First-principles data

AgGa2Se4 [P-42m], In substituting for Ag, 1 in 4 by HSE -> density of states N(E) averaged over approximately EF ± 0.4 eV 0.336 states/eV per atom
monoclinic bismuth orthoniobate [C2/c, No. 15] by GGA-PBEsol -> lowest zone-centre optic mode frequency (negative when imaginary) 76.17 cm⁻¹
tetragonal BrCdF2Tl [P4mm, No. 99] by rev-vdW-DF2 -> ΔEf -1.73 eV/atom
(110)-oriented orthorhombic platinum digermanide surface [Pnnm, No. 58], 8.5 Å thick film by GGA-PBEsol -> WF 4.25 eV
monoclinic Nb3ReSe8 [Cm, No. 8], 2D form, layer count 1 by r2SCAN+D3(BJ) -> electron affinity χ 5.33 eV
(10-11)-oriented trigonal O6Os2Sr surface [P-31m, No. 162], 3.4 Å thick film by HSE -> electron affinity χ 4.29 eV
(110)-oriented tetragonal AgNiPt4 surface [P4/mmm, No. 123], 3.9 Å thick film by GGA-PBEsol -> WF 5.56 eV
(101)-oriented tetragonal cadmium(II) selenide surface [P42/mnm, No. 136], 11.2 Å thick film by MGGAC -> ionisation energy 6.35 eV [expt.: CdSe (P63mc): ionisation energy = 6.6 eV (photoemission threshold)]
trigonal Bi2Sr6Zn [P31m, No. 157], neutral Sr vacancy (VSr) (11-fold site), supercell of 27 atoms by r²SCAN (remark: doubtful: the average over energy may be far from the value at the Fermi level itself, and can even change the other way) -> density of states N(E) averaged over approximately EF ± 0.4 eV 0.378 states/eV per atom
1T-niobium disulphide, substitutional Ta impurity at the Nb site (TaNb), 1 of 9 replaced by GFN1-xTB (tight binding) (remark: doubtful: it relaxed to a cell whose proportions differ from the given one's by over 8%) -> density of states N(E) averaged over approximately EF ± 0.4 eV 0.868 states/eV per atom
(010)-oriented orthorhombic ordered Hf0.5ZrTi0.5N surface [Amm2, No. 38], 15.2 Å thick film by mBEEF -> WF 3.28 eV
(001)-oriented monoclinic tin niobate surface [C2/c, No. 15], 11.1 Å thick film by HSE03 -> calculated bandgap energy 3.04 eV [expt.: bulk SnNb2O6 (C2/c): optical gap = 2.33 eV (roughly, with about 2.45 eV in most powders from a flux, at an unstated temperature, by diffuse reflectance)]
(11-20)-oriented trigonal BrCuINa surface [P3m1, No. 156], 4.3 Å thick film by r²SCAN -> surface formation energy 0.14 J/m2
hexagonal Ba5Ga5Sn [P-6m2, No. 187] by r²SCAN (remark: doubtful) -> density of states N(E) averaged over approximately EF ± 0.4 eV 0.332 states/eV per atom
orthorhombic AgAl2Pd6 [Fmmm, No. 69] by GGA-PBEsol -> density of states N(E) averaged over approximately EF ± 0.4 eV 0.371 states/eV per atom, arithmetic mean of the Voigt and Reuss shear moduli 51.22 GPa, VRH Young's modulus 140.1 GPa, Poisson's ratio (Hill) 0.368, aggregate compressional wave velocity VP 4.908 km s⁻¹, speed of sound (shear waves, polycrystal) 2.243 km s⁻¹
monoclinic ordered BaSn0.5Si0.5Ge [Pc, No. 7] by PET-OMat-S (machine-learned potential) -> speed of sound (shear waves, polycrystal) 2.091 km s⁻¹, ΘD (elastic) 222.4 K